L10 AuCu (P4/mmm), under uniaxial strain of +2% in the [110] direction by r2SCAN meta-GGA -> average volume per atom 14.5 Å³/atom [lab value: unstrained AuCu (P4/mmm): volume 14.39 Å³/atom (diffraction)]
Fe$_{5}$Ga (Cmmm) by N12 -> average volume per atom 11.3 Å³/atom
CoNi2Cu3Zn3Al3 (Cmm2) by SG4 -> average volume per atom 12.1 Å³/atom
La$_{2}$FeSn (R3m) by r2SCAN meta-GGA (remark: not the ground state) -> average volume per atom 27.1 Å³/atom
Ag$_{3}$Sb (Pmmn) by vdW-DF-cx -> average volume per atom 19.2 Å³/atom [lab value: volume 19.03 Å³/atom (diffraction)]
half-Heusler MgAgSb by DFT (PBEsol) -> average volume per atom 22.6 Å³/atom [lab value: MgAgSb (I-4c2): volume 22.27 Å³/atom (diffraction)]
ordered Hf$_{0.25}$Zr$_{0.5}$Ti$_{0.25}$O$_{2}$ (Pm) by MACE-MPA-0+D3(BJ) (machine-learned potential) -> average volume per atom 20.3 Å³/atom
SrSe2 (C2/m) by DFT-LDA -> average volume per atom 26.1 Å³/atom
Ba$_{2}$LaPt$_{3}$Sn$_{3}$ (R32) by r2SCAN meta-GGA -> average volume per atom 28.0 Å³/atom
Li$_{2}$GeSe$_{3}$ (Imm2), biaxial ε$_{∥}$ = +1%, (001) plane by PET-MAD-S 1.6+D3(BJ) (machine-learned potential) -> average volume per atom 23.2 Å³/atom
MgCd$_{2}$Sc$_{6}$Zn$_{3}$ (Cmmm) by r2SCAN meta-GGA -> average volume per atom 20.3 Å³/atom
TiSi (P6$_{3}$/mmc) by DFT (PBEsol) -> average volume per atom 14.6 Å³/atom
LaYGa2 (P4/mmm) by rMS-RPBEl -> average volume per atom 24.8 Å³/atom
Sn$_{8}$PbGe (P4/m) by DFT (PBEsol) -> average volume per atom 26.1 Å³/atom
ScInSe$_{2}$ (P6$_{3}$/mmc) by HSE06 hybrid DFT -> average volume per atom 25.5 Å³/atom
HgInPTe (R3m), biaxial ε$_{∥}$ = +3%, (10$\bar{1}$0) plane by PET-MAD-S 1.6 (machine-learned potential) -> average volume per atom 30.9 Å³/atom
Ta$_{3}$Nb$_{4}$ (I4/mmm), biaxial ε$_{∥}$ = -1.5%, (110) plane by r2SCAN meta-GGA -> average volume per atom 17.8 Å³/atom
Rb$_{2}$SeCl$_{4}$IBr (I4mm) by r2SCAN meta-GGA -> average volume per atom 32.0 Å³/atom
ZrNbVN$_{3}$ (P$\bar{3}$m1) by r²SCAN+rVV10 -> average volume per atom 10.4 Å³/atom
ordered PbHf$_{0.5}$Zr$_{0.5}$O$_{3}$ (P1) by DFT (PBEsol) -> average volume per atom 14.2 Å³/atom
Si3Ge2C (Imm2) by DFT (PBEsol) -> average volume per atom 16.8 Å³/atom
PbMg$_{4}$TeS$_{2}$Se$_{2}$ (Cm) by PET-OMAD-S (machine-learned potential) -> average volume per atom 22.1 Å³/atom
PdF2-type MgF$_{2}$ by r2SCAN meta-GGA -> average volume per atom 9.9 Å³/atom [lab value: MgF2 (P42/mnm): volume 10.87 Å³/atom (diffraction)]
Ga$_{7}$NP$_{6}$ (R3m) by PET-OMat-S (machine-learned potential) -> average volume per atom 19.6 Å³/atom